compound  symmetry  expt.  method  result
Ca2YScTe4  P2/m  -  r2SCAN+rVV10  colour CIELAB (L*) 45; colour CIELAB (a*) -1; colour CIELAB (b*) -15; colour CIELAB (C*) 16
51R-SiC  -  SiC (3C, F-43m): pressure slope of the gap -3.4 meV/GPa (indirect gap, linear coefficient, optical absorption); SiC (zinc blende (3C, beta), F-43m): bulk modulus 225 GPa (quoted earlier experiment)  r2SCAN  gap slope with pressure 0.9 meV/GPa; calculated gap slope with log volume -0.21 eV; calculated least direct gap slope with log volume -0.46 eV; hydrostatic bulk modulus 228 GPa
CsRb3Te2  P-4m2  -  r2SCAN+rVV10 shifted to the HSE06 gap  refractive index at long wavelengths 1.88; electronic permittivity 3.53; refractive index at 589 nm 2.00; birefringence at long wavelengths 0.001; birefringence at 589 nm 0.002; onset of direct absorption at 1 per μm 2.97 eV
Ba2Cu2IrO6  R-3m  -  HSE06  calculated band gap 0.61 eV
complex perovskite Ca3MgNb2O9  -  -  r2SCAN  distance to the next valence band 0.00 eV
BaCu4SbAs2  P4/mmm  -  r2SCAN  mean Bader charge (Ba) 1.34 e; mean Bader charge (Cu) 0.12 e; mean Bader charge (Sb) -0.11 e; mean Bader charge (As) -0.86 e
NbFeIrGa  F-43m  -  r2SCAN  volume 14.5 Å³/atom
C20H13NO2  P2_1  -  r2SCAN+rVV10  electron mass (along b) 3.9 m_e; electron mass (at 6° from the normal to the bc plane) 4.1 m_e; electron mass (at 6° from c) 5.5 m_e
Rb2TcCl6  Fm-3m  -  r2SCAN+rVV10  largest spin moment within a sphere 2.06 μB
Y2GeAs  Cmcm  -  r2SCAN  nearest neighbours (Ge–Ge) 2.78 Å; nearest neighbours (Y–As) 2.78 Å
Sr2PtAg3  Cm  -  r2SCAN  interband ε2 (0.5 eV) 50; interband ε2 (0.75 eV) 24; interband ε2 (1 eV) 17; interband ε2 (1.25 eV) 15; interband ε2 (1.5 eV) 14; interband ε2 (2 eV) 17
Sr2NiZn3Ga4  P-4m2  -  r2SCAN  width of hyperbolic range 0.00 eV; mean interband ε2 from 800 to 2500 nm 33